First-principles data

Calculations on the (001) monoclinic aluminum niobate surface (18.5-Å-thick slab) with HSE06@PBE yield a calculated band-gap energy of 5.3 eV.
Calculations on ordered Sn0.5Ge0.5Te0.5Se0.5 (space group Pm) with DFT (LDA) yield a calculated band-gap energy of 0.3 eV.
Calculations on HfGeW2O10 (space group Pmm2) with DFT-PBEsol (remark: doubtful: the gap is so narrow that the bands may be crossed or inverted) yield a calculated band-gap energy of 0.0 eV.
Calculations on a slab cut parallel to the (001) plane of MnAlGe (manganese aluminum germanide) (approx. thickness 12 Å, Mg instead of the outermost Al) with DFT-PBE yield a calculated band-gap energy of 0.0 eV.
With hybrid DFT (HSE06), we obtain for SnPb3TeSe3 (space group Pm) a calculated band-gap energy of 0.6 eV.
Calculations on the (0001) Pb3Sn surface (space group P63/mmc) (14.1-Å-thick slab) with DFT-PBEsol yield a calculated band-gap energy of 0.0 eV.
With HSEsol, we obtain for ordered Si0.375Ge0.625 (space group P-43m) a calculated band-gap energy of 0.9 eV.
In the lab, GeS0.5Se0.5 (alloy, Pnma) shows a band gap of 1.38 eV (polarised absorption and photoreflectance). Calculations on ordered GeS0.5Se0.5 (space group P21/m) with HSE06@PBE yield a calculated band-gap energy of 1.4 eV.
When GeSe (Pnma) is measured, the band gap is 1.26 eV (nanostructure, 4 layers, diffuse reflectance). Calculations on a sheet of alpha-GeSe (space group Pnma) (3 layers) with HSE06@PBE yield a calculated band-gap energy of 1.4 eV.
In the lab, bulk Ti2AlC (MAX phase, P63/mmc) shows a band gap of 0 eV (a metal, no gap). With optB88-vdW, we obtain for the (11-20) 211 MAX phase Ti2AlC surface (6.1-Å-thick slab) a calculated band-gap energy of 0.0 eV.
With HSE06@PBE, we obtain for an isolated sheet of ordered In0.5Ga0.5S (space group R3m) (1-layer-thick film) a calculated band-gap energy of 2.8 eV.
When TiO2 (TiO2 (B), C2/m) is measured, the band gap is 3.0 eV (n-type). Calculations on the (110) bronze-phase titanium dioxide surface (7.1-Å-thick slab) with DFT-PBE yield a calculated band-gap energy of 2.9 eV.
Experiment gives MgGeO3 (Pbca) an optical gap of 5.68 eV (polycrystal, 295 K, diffuse reflectance). With GW (G0W0@PBE), we obtain for ilmenite-type magnesium metagermanate (space group R-3) a calculated band-gap energy of 6.6 eV.
Calculations on ordered Sn0.5Si0.5O2 (space group C2221) with PBE0@PBE yield a calculated band-gap energy of 5.5 eV.
Calculations on KLaHf2O6 (space group I-42m) with DFT-PBEsol yield a calculated band-gap energy of 4.1 eV.
Calculations on an isolated sheet of ordered Sn0.5Ge0.5Se2 with SCAN yield a calculated band-gap energy of 0.4 eV.
In the lab, WS2 (R3m) shows an optical gap of 2.0 eV (nanostructure, 1 layer, 295 K, photoluminescence). With DFT (LDA), we obtain for an isolated sheet of 3R-tungsten disulfide (3-layer) a calculated band-gap energy of 1.1 eV.
With HSEsol, we obtain for ordered Ga0.5Al0.5Sb0.5As0.5 (space group R3m) a calculated band-gap energy of 1.0 eV.
With DFT (LDA), we obtain for the (010) CoNi2Al3 surface (space group P21/m) (6.0-Å-thick slab) a calculated band-gap energy of 0.0 eV.
Measurements on bulk MgO (rock-salt, Fm-3m) find a band gap of 7.8 eV (approximate). Calculations on the (10-10) h-magnesium oxide surface (12.2-Å-thick slab) with DFT-PBE yield a calculated band-gap energy of 3.0 eV.
Measurements on SnS2 (P-3m1) find a band gap of 2.27 eV (monolayer). Calculations on an isolated sheet of berndtite (tin disulfide) (space group P-3m1) (3-layer) with B3LYP yield a calculated band-gap energy of 2.6 eV.
In the lab, NiSi (Pnma) shows a band gap of 0 eV (metallic, no gap). Calculations on NiSi (nickel monosilicide) (space group Pmmn) with optB86b-vdW yield a calculated band-gap energy of 0.0 eV.
In the lab, GeS (Pnma) shows a band gap of 1.6 eV (nanostructure, 60 layers, absorption edge). Calculations on an isolated sheet of α-germanium monosulfide (1-layer-thick film) with HSE06@PBE yield a calculated band-gap energy of 2.2 eV.
Experimentally, Ga0.75Al0.25As (alloy, F-43m) has a band gap of 1.81 eV (film, 300 K, direct, reflectivity). Calculations on the (11-20) ordered Ga0.75Al0.25As surface (space group P3m1) (6.1-Å-thick slab) with DFT-PBEsol yield a calculated band-gap energy of 0.9 eV.
Calculations on the (11-20) RuNi surface (space group R-3m) (9.1-Å-thick slab) with DFT-PBEsol yield a calculated band-gap energy of 0.0 eV.
When bulk Si3N4 (amorphous) is measured, the band gap is 5.0 eV (approximate value). With HSE06@PBE, we obtain for the (0001) β-silicon nitride surface (5.8-Å-thick slab) a calculated band-gap energy of 3.7 eV.
In experiments on bulk CoFe (phase not stated), the band gap is 0 eV (metallic, no gap). Calculations on the (110) surface of B2 CoFe (space group Pm-3m) (11.9 Å film) with vdW-DF yield a calculated band-gap energy of 0.0 eV.
With hybrid DFT (HSE06), we obtain for the (010) InAl2P3 surface (space group Imm2) (5.9-Å-thick slab) a calculated band-gap energy of 1.0 eV.
Calculations on HfSnS4 (space group Pc) with hybrid DFT (HSE06) yield a calculated band-gap energy of 1.0 eV.
With LDA (VWN), we obtain for the (100) surface of GaAl (space group Aem2) (9.1 Å film) a calculated band-gap energy of 0.0 eV.
Calculations on ordered BiSbSe0.5Te2.5 (space group Cm) with DFT-PBEsol (remark: doubtful: the gap is so narrow that the bands may be crossed or inverted) yield a calculated band-gap energy of 0.0 eV.
Calculations on the (11-20) GaAlNAs surface (space group P3m1) (5.4-Å-thick slab) with DFT (r2SCAN) yield a calculated band-gap energy of 0.8 eV.